DFT results

Task: estimate the TPSS result for Ba4O12TiZr3 (P4/mmm, #123) (at 2 GPa).
Answer: electron band mass 0.73 mₑ

Task: estimate the PET-OMAD-S (machine-learned potential) result for ScAsTe (P4/nmm).
Answer: ΔEf -1.05 eV per atom

Q: What does r²SCAN give for AgHRaS (P4/nmm, #129)?
A: The crystallographic density Dx is 6.801 g/cm^3, the average distance from each atom to its closest neighbor is 2.709 Å, the cell parameter a is 4.340 Å, the c-axis length is 9.514 Å and the ⟨dNN⟩ (H site, 8-fold coordination) is 2.898 Å.

Task: estimate the PBE0 result for CdO4Zn3 (P-4m2, #115) (-1.5% biaxial strain in the (001) plane).
Answer: theoretical VBM–CBM gap 2.47 eV
When CdO4Zn3 (alloy, P63mc) is measured, the band gap is 2.46 eV (film, near-band-edge luminescence).

Task: estimate the HSE result for Al2GaSb3 (P3m1, #156) (P3m1 order with 17% unlike pairs).
Answer: theoretical VBM–CBM gap 1.06 eV

Task: estimate the HSE12 result for AgIr2Cu21 (P2/m).
Answer: volume 12.5 Å³ per atom

Q: What does HSE give for CuNbO3 (C2/m, #12) (+4.5% uniaxial strain along [100])?
A: The theoretical smallest direct gap is 2.401 eV, the energy relative to the unstrained structure is 7.013 meV per atom and the tension-positive uniaxial stress is 3.953 GPa.
Measurements on unstrained CuNbO3 (C2/m) find a smallest direct gap of 2.09 eV (powder, diffuse reflectance).

Task: estimate the GGA-PBEsol result for CZr4 (Pm-3m, #221).
Answer: νH 0.305, aggregate compressional wave velocity VP 5.742 km s⁻¹, transverse acoustic velocity vT in polycrystalline form 3.042 km s⁻¹ and θD from the mean sound velocity 378.2 K

Q: What does MACE-MPA-0 (machine-learned potential) give for CoLa5Sn (P4/mmm, #123) (-2.4% biaxial strain in the (001) plane)?
A: The energy relative to the unstrained structure is 7.951 meV per atom and the mean in-plane stress (negative in compression) is -1.917 GPa.

Q: What does r2SCAN+rVV10 give for GeSe2 (Pa-3, #205)?
A: The transverse acoustic velocity vT in polycrystalline form is 1.309 km s⁻¹ and the θD from the mean sound velocity is 151.6 K.

Q: What does HSE give for Cl3GeRb (R-3, #148)?
A: The ΔEf is -1.35 eV per atom.

Q: What does sX-LDA give for B2Cu2S3Se (Pc, #7) (+3% uniaxial strain along [100])?
A: The absorption edge at α = 10 μm⁻¹ is 3.614 eV, the reflectance at 589 nm is 23.73 %, the RI at 589 nm is 2.899, the k (589 nm) is 0.000, the RI at 193 nm is 2.075 and the k (193 nm) is 1.377.

Q: What does EAM (force field) give for CoFe3Pd4 (C2/m, #12)?
A: The B0 is 181 GPa.

Q: What does DFT-LDA give for MgMnAu2 (Fm-3m)?
A: The average DOS within approximately ±0.2 eV of the Fermi level is 0.490 states/eV per atom, the ⟨vF⟩ is 7.156 10⁵ m/s, the degree of spin polarisation around EF is -36.91 % and the largest atomic spin magnetic moment is 3.703 μB.

Task: estimate the PET-OMat-S (machine-learned potential) result for As2Ba3Si2 (Immm, #71).
Answer: ΔEf -0.61 eV per atom

Task: estimate the r²SCAN result for GaLaRh (P-62m, #189).
Answer: volume 20.8 Å³ per atom

Task: estimate the r²SCAN result for CdCu3GaMg (P6_3mc, #186).
Answer: average DOS within approximately ±0.4 eV of the Fermi level 0.192 states/eV per atom

Task: estimate the r²SCAN result for Co2Ga3Zr3 (P-62m, #189) (+4.5% shear strain between [1-100] and [0001]).
Answer: average DOS within approximately ±0.2 eV of the Fermi level 0.524 states/eV per atom, energy relative to the unstrained structure 9.686 meV per atom and shear component of the stress tensor 4.109 GPa

Q: What does DFT-LDA give for Li2SnSe2Te (Cmc21) (at 0.5 GPa)?
A: The theoretical VBM–CBM gap is 1.41 eV.

Q: What does rev-vdW-DF2 give for N (C2221) (at 1 GPa)?
A: The theoretical smallest direct gap is 7.022 eV.
Measurements on N2 (Pa-3) find an optical gap of 8.5 eV (film, 6 K, VUV absorption).

Task: estimate the GGA-PBEsol result for Mg3SnY4 (R-3m, #166) (-2.4% uniaxial strain along [11-20]).
Answer: average DOS within approximately ±0.2 eV of the Fermi level 0.787 states/eV per atom, energy relative to the unstrained structure 3.039 meV per atom and tension-positive uniaxial stress -1.582 GPa

Q: What does r²SCAN give for NiAs-type MgTe (P6_3/mmc, #194) (+3% biaxial strain in the (0001) plane)?
A: The volume is 27.4 Å³ per atom.
Experiment gives unstrained MgTe (P63mc) a volume of 33.00 Å³/atom (diffraction).

Q: What does r²SCAN give for GaIr4La2Pb3 (P-4m2, #115)?
A: The average DOS within approximately ±0.2 eV of the Fermi level is 0.576 states/eV per atom.

Task: estimate the PET-MAD-S 1.6 (machine-learned potential) result for HgMgZr (P4/nmm, #129) (on the lattice of MgZrZn) (remark: doubtful: it relaxed to a cell whose proportions differ from the given one's by over 8%).
Answer: arithmetic mean of the Voigt and Reuss shear moduli 26.39 GPa, polycrystalline Young's modulus (Hill) 72.66 GPa, elastic stiffness coefficient c11 126.9 GPa, elastic stiffness coefficient c12 69.15 GPa, elastic stiffness coefficient c13 97.66 GPa and elastic stiffness coefficient c33 105.2 GPa